Crystal	Space group	System	Functional	Remark	Result	lab value
cubic Be1 Co2 O1 Ti3	Fd-3m, No. 227	-	r2SCAN	the magnetic order is undecided	max. atomic moment 0.74 μB; magnetisation μ_0M 0.00 T; modulus of the electron spin polarization P(E_F) 0.00 %; energetic preference for ferromagnetism over the lowest-lying alternative ordering -3.1 meV per magnetic atom	-
hexagonal C2 Mo1 Ti1	P6_3/mmc, No. 194	(10-11) face	r2SCAN	-	γ_surf 2.95 J/m2	-
LaSi2	P42/mmc	-	r2SCAN	-	bulk modulus B_0 81 GPa	-
NiSbO4	Cmmm	-	r2SCAN	-	mean atomic volume 10.4 Å³ per atom	-
tetragonal K3 Mo1 O5	I4/mcm, No. 140	(011) face, on: anion	r2SCAN+U	-	energy of adsorption E_ad of H bound to an anion -2.83 eV	-
orthorhombic ordered ZrGe0.75Si1.25	Amm2, No. 38	(302) face	r2SCAN	-	γ_surf 1.37 J/m2	-
trigonal Cu2 Pt6 Ta1	P-31m, No. 162	(0001) face, slab: large	RPBE	-	RPBE-calculated oxygen adsorption energy ΔE_O* 2.26 eV; ΔE_ads(OH) at the RPBE level 1.12 eV; RPBE adsorption energy difference ΔE_O − ΔE_OH 1.15 eV	-
ZnGa2SnN4	Pc	-	HSE06	-	computed energy band gap 2.14 eV	-
Ba2V2O7	P-1	-	r2SCAN	-	r2SCAN electronic dielectric constant 3.41	-
hexagonal Hf2 N5 Rb1 Zr2	P6_3/mmc, No. 194	-	r2SCAN	-	elongation of the equilibrium crystal shape 1; Wulff area fraction of the main facet family 74 %; mean surface energy of the equilibrium morphology 0.83 J/m2	-
triclinic Al5 F30 In4 Tl1	P-1, No. 2	-	HSE06	-	computed band-gap energy (incl. SOC) 6.04 eV	-
trigonal C6 Ga3 Pb1 Sn1 Ti10	P3m1, No. 156	-	PBEsol	-	G 105 GPa; elastic modulus 252 GPa	-
tetragonal Al2 O4 V1	P4_122, No. 91	(110) face	r2SCAN+U	-	IP 3.83 eV	-
NiAs-type TiSb	-	-	r2SCAN+rVV10	-	computed energy band gap 0.00 eV	-
monoclinic Bi1 Cl3 Lu2 O3	P2_1/m, No. 11	-	PBE0	-	mean atomic volume 20.4 Å³ per atom	-
rhombohedral I4 K6 Pd1	R-3c, No. 167	-	r2SCAN+rVV10	-	total magnetic moment per atom 0.00 Bohr magnetons per atom	-
monoclinic B1 Cu1 F6	P2_1/c, No. 14	-	r2SCAN+rVV10	-	max. atomic moment 1.15 μB; magnetisation μ_0M 0.00 T; energetic preference for ferromagnetism over the lowest-lying alternative ordering -91 meV per magnetic atom	-
orthorhombic Al1 Ba1 La1 O4	P2_12_12_1, No. 19	-	r2SCAN	-	total magnetic moment per atom 0.00 Bohr magnetons per atom	-
hexagonal F1 Li1	P6_3/mmc, No. 194	-	r2SCAN	-	ΔH_f -3.11 eV per atom	F1 Li1 (Fm-3m): formation enthalpy -616.9 kJ/mol (298 K, NIST-JANAF thermochemical tables)
monoclinic Fe8 Ge12 O48 Sm9	C2, No. 5	-	r2SCAN	-	mean atomic volume 12.5 Å³ per atom	-
monoclinic Cu27 Se16	P2, No. 3	-	r2SCAN	-	ΔH_f -0.15 eV per atom	-
Tm6Ni3Zn2	I4/mmm	-	r2SCAN	-	D_calc 9.87 g cm⁻³; energy relative to the most stable decomposition products 36 meV atom⁻¹; density of states at the Fermi level 0.69 per eV per atom	-
tetragonal Pd1 Ru1	P4/nmm, No. 129	-	r2SCAN	-	D_calc 12.10 g cm⁻³; energy relative to the most stable decomposition products 79 meV atom⁻¹; E_coh 5.12 eV per atom; density of states at the Fermi level 1.00 per eV per atom	-
triclinic Bi1 O16 Rb4 Sr4 V3	P-1, No. 2	-	r2SCAN	-	D_calc 4.66 g cm⁻³; energy relative to the most stable decomposition products 38 meV atom⁻¹; E_coh 5.13 eV per atom	-